DFT-HSE06 run on SrCaCuO2Cl2 (I4mm) finished: calculated Eg (direct) = 3.69 eV
DFT-HSE06 run on bismuth tellurium chloride (P3m1) finished: calculated Eg (direct) = 1.89 eV, calculated band gap in the presence of spin-orbit coupling = 0.80 eV, calculated minimum direct band gap with spin-orbit coupling = 0.83 eV [observed: BiTeCl (polar hexagonal layered, P63mc): band gap = 0.7 eV (optical spectroscopy)]
DFT-HSE06 run on C10H10N2NiS8 (P21/c) finished: calculated Eg (direct) = 0.62 eV, calculated band gap in the presence of spin-orbit coupling = 0.28 eV
DFT-HSE06 run on KBeInF6 (P21/m) finished: calculated Eg (direct) = 7.53 eV, calculated band gap in the presence of spin-orbit coupling = 7.42 eV
r²SCAN+U run on NaBi2FeO6 (R3) finished: calculated Eg (direct) = 1.12 eV, calculated band gap in the presence of spin-orbit coupling = 0.93 eV
r²SCAN+rVV10 run on YAgTeSe (P21) finished: calculated Eg (direct) = 1.04 eV, calculated band gap in the presence of spin-orbit coupling = 0.99 eV
GW (G₀W₀@r²SCAN) run on Mg4NiO5 (C2/m) finished: calculated Eg (direct) = 5.82 eV, calculated band gap in the presence of spin-orbit coupling = 5.76 eV, absolute energy difference between the majority- and minority-spin VBMs = 0.18 eV, separation of the spin-resolved conduction band edges Ec↑ and Ec↓ = 0.00 eV, quasiparticle weight at the valence band maximum = 0.70, Z(CBM) = 0.70
DFT-HSE06 run on Cs3HgF6 (P21/c) finished: calculated Eg (direct) = 1.53 eV, calculated band gap in the presence of spin-orbit coupling = 1.55 eV
DFT-HSE06 run on NaAgIrF6 (P-31c) finished: calculated Eg (direct) = 1.75 eV
DFT-HSE06 run on Sr3(BO3)As (P63/mmc) finished: calculated Eg (direct) = 2.96 eV, calculated band gap in the presence of spin-orbit coupling = 2.77 eV
DFT-HSE06 run on NaCa2GaF8 (Cmmm) finished: calculated Eg (direct) = 8.62 eV, calculated band gap in the presence of spin-orbit coupling = 8.57 eV
DFT-HSE06 run on Li2PbPuS4 (P2/m) finished: calculated Eg (direct) = 0.86 eV
r²SCAN+rVV10 run on MgIBr (C2/m) finished: calculated Eg (direct) = 4.41 eV, calculated band gap in the presence of spin-orbit coupling = 4.15 eV
DFT-HSE06 run on CsRb3Mg2Pb2 (Pm) finished: calculated Eg (direct) = 0.34 eV, calculated band gap in the presence of spin-orbit coupling = 0.07 eV, calculated minimum direct band gap with spin-orbit coupling = 0.31 eV
r²SCAN+U run on Mg7FeSi4O16 (P-1) finished: calculated Eg (direct) = 3.39 eV
DFT-HSE06 run on CaFe5O7 (P21/m) finished: calculated Eg (direct) = 1.05 eV
DFT-HSE06 run on ZrSnF6 (P2/c) finished: calculated Eg (direct) = 5.03 eV, calculated band gap in the presence of spin-orbit coupling = 4.99 eV, calculated minimum direct band gap with spin-orbit coupling = 4.99 eV
DFT-HSE06 run on NASICON-type Na4Hf2Ge3O12 finished: calculated Eg (direct) = 5.53 eV, calculated band gap in the presence of spin-orbit coupling = 5.53 eV, calculated minimum direct band gap with spin-orbit coupling = 5.53 eV
DFT-HSE06 run on RbPdCr2O8 (P-3) finished: calculated Eg (direct) = 1.79 eV
DFT-HSE06 run on Zn2ZrF8 (C2/m) finished: calculated Eg (direct) = 7.40 eV, calculated band gap in the presence of spin-orbit coupling = 7.06 eV
r²SCAN+U run on RbFePdF6 (P312) finished: calculated Eg (direct) = 2.65 eV
DFT-HSE06 run on CeNiUO6 (P-31c) finished: calculated Eg (direct) = 3.02 eV, calculated band gap in the presence of spin-orbit coupling = 2.81 eV
DFT-r2SCAN run on SrAgP3O9 (P-1) finished: calculated Eg (direct) = 3.77 eV
DFT-HSE06 run on NaIn2CrF6 (Fm-3m) finished: calculated Eg (direct) = 3.66 eV
DFT-HSE06 run on Ba2MgSb2 (Cmc21) finished: calculated Eg (direct) = 1.47 eV, calculated band gap in the presence of spin-orbit coupling = 1.04 eV, calculated minimum direct band gap with spin-orbit coupling = 1.29 eV
DFT-r2SCAN run on Mg2Hg2OF6 (Fd-3m) finished: calculated Eg (direct) = 1.79 eV, calculated band gap in the presence of spin-orbit coupling = 1.52 eV
DFT-r2SCAN run on NpZr3N6 (R-3) finished: calculated Eg (direct) = 1.49 eV, calculated band gap in the presence of spin-orbit coupling = 1.26 eV
DFT-HSE06 run on EuBi(PO4)2 (I-4m2) finished: calculated Eg (direct) = 2.84 eV
DFT-HSE06 run on sodium yttrium sulfide (R-3m) finished: calculated Eg (direct) = 4.17 eV, calculated band gap in the presence of spin-orbit coupling = 3.23 eV [observed: NaYS2 (R-3m): band gap = 4.01 eV (doped, band edge in photoluminescence excitation)]
DFT-HSE06 run on AlH4 (P-31m) finished: calculated Eg (direct) = 5.30 eV, calculated band gap in the presence of spin-orbit coupling = 5.18 eV
DFT-HSE06 run on YNiHf2N4 (Cmcm) finished: calculated Eg (direct) = 0.68 eV
DFT-r2SCAN run on LiAg2SbCl6 (R3) finished: calculated Eg (direct) = 3.46 eV, calculated band gap in the presence of spin-orbit coupling = 3.09 eV